DFT results

According to r2SCAN, Ge2SiC (P-4m2) ((001) biaxial strain, ε_∥ = +3%, ε_⊥ = 0) has a ⟨d_NN⟩ of 2.195 Å, a shortest Ge nearest-neighbour distance of 2.142 Å and a longest Ge bond length in the first coordination shell of 2.357 Å.
According to PBEsol, aluminum indium antimonide (Al3InSb4) (P-43m) has an empirically estimated Vickers hardness of 3.977 GPa, a polycrystalline longitudinal elastic wave velocity v_l of 4.308 km/s, a polycrystalline transverse sound velocity of 2.382 km/s and a Debye temperature Θ_D from the average sound velocity of 252.8 K.
At the PBE level, InB3N4 (P-43m) shows a conduction-band effective mass of 0.88 m_e.
At the PBEsol level, monoclinic HfO2 (P21/c) (remark: doubtful) shows a VRH Poisson's ratio of 0.280 and a polycrystalline longitudinal elastic wave velocity v_l of 5.760 km/s. Measurements on HfO2 (phase not stated) find a Poisson's ratio of 0.25 (bulk value).
At the PET-OMAD-S+D3(BJ) (machine-learned potential) level, beryllium telluride (BeTe) (F-43m) shows a volume per atom of 21.3 Å³ per atom.
According to PBEsol, rocksalt CaO has an elastic constant C44 of 77.24 GPa, a VRH Poisson's ratio of 0.219, a polycrystalline longitudinal elastic wave velocity v_l of 8.051 km/s, a polycrystalline transverse sound velocity of 4.831 km/s and a Debye temperature Θ_D from the average sound velocity of 667.4 K. When CaO (Fm-3m) is measured, the C44 is 80.6 GPa (lime, single crystal, 298 K), the Poisson's ratio is 0.223 (rock salt, 273 K, Hill average of single-crystal constants, ultrasonic pulse), the longitudinal speed of sound is 8.118 km/s (rock salt, 298 K, Hill average of single-crystal constants, ultrasonic pulse), the transverse speed of sound is 4.92 km/s (298 K) and the Debye temperature is 674.9 K (rock salt, single crystal, 298 K, from elastic constants, Hill average from single-crystal constants).
According to r2SCAN, AgAl5 (P2/m) has a volume per atom of 16.2 Å³ per atom.
According to MACE-MPA-0 (machine-learned potential), cubic double perovskite Pb2MgWO6 has a volume per atom of 13.2 Å³ per atom. Experiment gives Pb2MgWO6 (Pnma) a volume of 12.88 Å³/atom (diffraction).